First-principles data

| formula | space group | case | functional | result | measured |
|---|---|---|---|---|---|
| CuAu-ordered copper indium disulfide | - | Pd incorporated on the In sublattice (Pd_In), substitution level 1/8 | r2SCAN | unit-cell parameter a 3.910 Å; c lattice constant 5.472 Å; mean dopant–neighbour distance over the 4 closest atoms 2.395 Å; change in cell volume per atom -1.429 % | - |
| InAl₄P₃Sb₂ | Cm | Ge incorporated on the Sb sublattice (Ge_Sb) (site 2 of 2), substitution level 1/6 | r2SCAN | unit-cell parameter a 13.54 Å; lattice parameter b 4.050 Å; c lattice constant 10.11 Å; mean dopant–neighbour distance over the 4 closest atoms 2.503 Å; change in cell volume per atom -1.517 % | - |
| Mg₃Cd₃Se₂Te₄ | P3m1 | - | r2SCAN | unit-cell parameter a 4.492 Å; c lattice constant 21.96 Å | - |
| Sr2LaTe3 | P-3m1 | - | r2SCAN | unit-cell parameter a 4.654 Å; c lattice constant 11.59 Å; density 5.324 g/cc; avg. NN distance r_NN 3.300 Å; shortest interatomic distance 3.284 Å | - |
| La₃GeS₂ | Immm | - | r2SCAN | unit-cell parameter a 4.293 Å; lattice parameter b 6.020 Å; c lattice constant 12.77 Å; density 5.570 g/cc; avg. NN distance r_NN 3.010 Å; shortest interatomic distance 3.010 Å | - |
| Mg2SiO4 | P-3m1 | Sn substituting for Si, 12.5% Sn | HSE06 | unit-cell parameter a 5.963 Å; c lattice constant 4.834 Å; mean dopant–neighbour distance over the 4 closest atoms 1.943 Å; change in cell volume per atom 1.806 % | - |
| Sc3Zn2Ga | P-3m1 | - | r2SCAN | unit-cell parameter a 4.710 Å; c lattice constant 5.779 Å | - |
| CuPt-type PdAg | - | Cu incorporated on the Pd sublattice (Cu_Pd), substitution level 1/16 | r2SCAN | unit-cell parameter a 2.828 Å; c lattice constant 13.74 Å; mean dopant–neighbour distance over the 12 closest atoms 2.796 Å; change in cell volume per atom -0.507 % | - |
| EuTl₃ | Pm3̄m | - | PBEsol | unit-cell parameter a 4.759 Å; density 11.79 g/cc; avg. NN distance r_NN 3.365 Å; shortest interatomic distance 3.365 Å | a = 4.718 Å (diffraction) |
| IrF₄ (iridium(IV) fluoride) | Fdd2 | - | PBEsol | unit-cell parameter a 9.346 Å; lattice parameter b 9.548 Å; c lattice constant 5.860 Å; density 6.813 g/cc; avg. NN distance r_NN 1.908 Å; shortest interatomic distance 1.864 Å | a = 9.64 Å (296 K, X-ray powder diffraction, on the paper's own axes) |
| WAl₁₂ | Im3̄ | Sr incorporated on the W sublattice (Sr_W), substitution level 1/4 | r2SCAN | unit-cell parameter a 7.639 Å; mean dopant–neighbour distance over the 12 closest atoms 3.017 Å; change in cell volume per atom 4.019 % | - |
| CsK₂OsO₄ | I4̄m2 | - | r2SCAN | unit-cell parameter a 6.435 Å; c lattice constant 7.676 Å; density 4.862 g/cc; avg. NN distance r_NN 2.239 Å; shortest interatomic distance 1.837 Å | - |
| Y₂HfZrN₄ | P2/m | - | r2SCAN | unit-cell parameter a 5.737 Å; lattice parameter b 3.311 Å; c lattice constant 5.804 Å | - |
| 1T-PtS2 | P-3m1 | V substituting for Pt, 11.1% V | r2SCAN+D3(BJ) | unit-cell parameter a 3.541 Å; c lattice constant 5.087 Å; mean dopant–neighbour distance over the 6 closest atoms 2.399 Å; change in cell volume per atom -0.647 % | - |
| Nb₆PtAg | Pm3̄ | Au incorporated on the Pt sublattice (Au_Pt), substitution level 1/4 | r2SCAN | unit-cell parameter a 5.202 Å; mean dopant–neighbour distance over the 12 closest atoms 2.915 Å; change in cell volume per atom 0.373 % | - |
| Ti₇C₂N₅ | R3̄m | P incorporated on the N sublattice (P_N) (site 3 of 3), 20% P substitution | r2SCAN | unit-cell parameter a 3.059 Å; c lattice constant 54.06 Å; mean dopant–neighbour distance over the 6 closest atoms 2.504 Å; change in cell volume per atom 7.956 % | - |